First-principles data

| compound | symmetry | system | method | remark | result | experiment |
|---|---|---|---|---|---|---|
| bromellite (beryllium oxide) | - | -3.6% strain along the [1-100] axis, no transverse cell relaxation | PET-OMat-S (machine-learned potential) | - | E_strain 12.16 meV/atom; tension-positive uniaxial stress -15.84 GPa | - |
| AsP3 | No. 160 | (0001) biaxial strain, ε = -2.25% | MS-PBEl | - | median optical transition energy 4.676 eV | - |
| Mg8Ag6AlSn | I4/mmm | - | r2SCAN+SOC | - | electronic DOS in a window of about ±0.4 eV centered on the Fermi energy 0.289 states/eV per atom | - |
| InN | P42/mnm | -0.5% biaxial strain in the (001) plane | GFN1-xTB (tight binding) | - | average volume per atom 18.3 Å^3/atom | unstrained InN (P63mc): volume 15.39 Å³/atom (diffraction) |
| Zn3Sn2Se2Te3 | No. 44 | - | PET-OMAD-S (machine-learned potential) | - | enthalpy of formation -0.26 eV per atom | - |
| SnAl2SrBa2S9 | No. 164 | - | rSCAN | - | electronic DOS in a window of about ±0.4 eV centered on the Fermi energy 0.508 states/eV per atom | - |
| BiSF | P3m1 | - | rev-vdW-DF2 | - | harmonic mean of the directional hole effective masses 0.843 m_e; median optical transition energy 4.279 eV | - |
| BiSnIn2Au | No. 156 | (0001) biaxial strain, ε = +3% | r2SCAN | doubtful | E_strain 7.866 meV/atom | - |